| Crystal | Symmetry | Case | Method | Remark | Calculated electronic band gap [eV] | observed |
|---|---|---|---|---|---|---|
| Ru4PtCu3Al8 | Amm2 | - | r²SCAN | - | 0.0 | - |
| AlGaIn2Se6 | No. 160 | [11-20] axis strained uniaxially by +1.5% | HSE06+D3(BJ) | - | 1.4 | - |
| Au7Ru | No. 139 | - | PBEsol+DMFT | - | 0.0 | - |
| Sr3NiO4 | Pm-3m | on the lattice of Sr3PbO4 | TASK | - | 0.7 | - |
| Mn4PbSe2Te3 | No. 119 | - | WC | - | 0.0 | - |
| Ag2AlMgSc4 | No. 166 | [11-20] axis strained uniaxially by +2.25% | HSE06 | - | 0.0 | - |
| Cs2AgCuBr6 | I4/mmm | +1% biaxial strain in the (001) plane | HSE06 | doubtful | 0.4 | - |
| NiSe6Ta2 | No. 12 | at 0.5 gigapascals | HSE06 | - | 0.0 | - |
| BCl5GeH3NSi | No. 11 | at 1 gigapascals | GW (G0W0 from r²SCAN) | - | 7.6 | - |
| PdAu4Ag3 | I4/mmm | +2.4% biaxial strain in the (001) plane, other dimensions held | r²SCAN | - | 0.0 | - |
| Pt2S7Se3Sn3 | No. 156 | - | HSE06+D3 | - | 1.1 | - |
| CuF6Ta | No. 132 | - | DD-r²SCANH | - | 4.5 | - |
| Au3Cu2Sn | No. 65 | - | HSE06 | - | 0.0 | - |
| Ba3CoC4 | C2/m | - | r²SCAN | - | 0.0 | - |
| Pt5Ni2Ge4 | P3m1 | - | mBEEF | - | 0.0 | - |
| V2SSe3 | Pmn21 | -1.5% biaxial strain in the (001) plane | rev-vdW-DF2 | - | 0.0 | - |
| Au2Mo3V | No. 1 | using the Nb3VAu2 cell parameters | PBEsol | - | 0.0 | - |
| Au2K3NaSb2 | No. 6 | - | HSE06 | - | 1.2 | - |
| MoSe8Sn3 | No. 156 | using the MoSn3S8 cell parameters | HSE06 | - | 0.0 | - |
| Ag2As2Ba | No. 139 | at 4 gigapascals | LAK | - | 0.0 | - |
| NaCaP | F-43m | - | r²SCAN | - | 2.2 | - |
| GePt3Sc | No. 99 | - | optB88-vdW | - | 0.0 | - |
| Ba2OTe | No. 129 | (001) plane strained biaxially by -2% | HSE06 | - | 2.6 | unstrained Ba2OTe (P4/nmm): band gap 2.93 eV (single crystal, optical absorption edge) |
| Hg3PbTe4 | P-43m | - | WC | - | 0.3 | - |